DFT results

compound; space group; functional; cell volume per atom [Å³ per atom]; observed
calcite-type ScBO3; R-3c; r²SCAN; 10.0; volume 9.93 Å³/atom (diffraction)